{"formula": "Ag2PO3F", "sg": "C2/c", "xc": "HSE06 hybrid DFT", "calculated Eg^dir [eV]": 2.70}
{"formula": "BaNb₂O₃(PO₄)₂", "sg": "R3̄m", "xc": "HSE06 hybrid DFT", "calculated Eg^dir [eV]": 3.51, "measured": "band gap 3.55 eV (powder, UV/Vis spectroscopy)"}
{"formula": "TlGaTe2", "sg": "I4/mcm", "xc": "HSE06 hybrid DFT", "calculated Eg^dir [eV]": 0.92}
{"formula": "CsCu₃O₂", "sg": "P3̄m1", "xc": "HSE06 hybrid DFT", "calculated Eg^dir [eV]": 2.93}
{"formula": "cadmium diarsenate", "sg": "C2/c", "xc": "HSE06 hybrid DFT", "calculated Eg^dir [eV]": 4.02, "density [g/cm³]": 5.31, "energy above the convex hull of competing phases [meV per atom]": -5}
{"formula": "rhombohedral Ca3SiO5", "sg": "R3m", "xc": "HSE06 hybrid DFT", "calculated Eg^dir [eV]": 4.82}
{"formula": "BaO₃", "sg": "P4̄2₁m", "xc": "r²SCANh", "calculated Eg^dir [eV]": 3.91, "calculated SOC-corrected band gap [eV]": 3.86, "density [g/cm³]": 5.33, "energy above the convex hull of competing phases [meV per atom]": 143}
{"formula": "hexavanadium tridecaoxide", "sg": "P1̄", "xc": "HSE06 hybrid DFT", "calculated Eg^dir [eV]": 2.33, "density [g/cm³]": 3.92, "energy above the convex hull of competing phases [meV per atom]": 13, "measured": "V6O13 (C2/m): density 3.92 g/cm³"}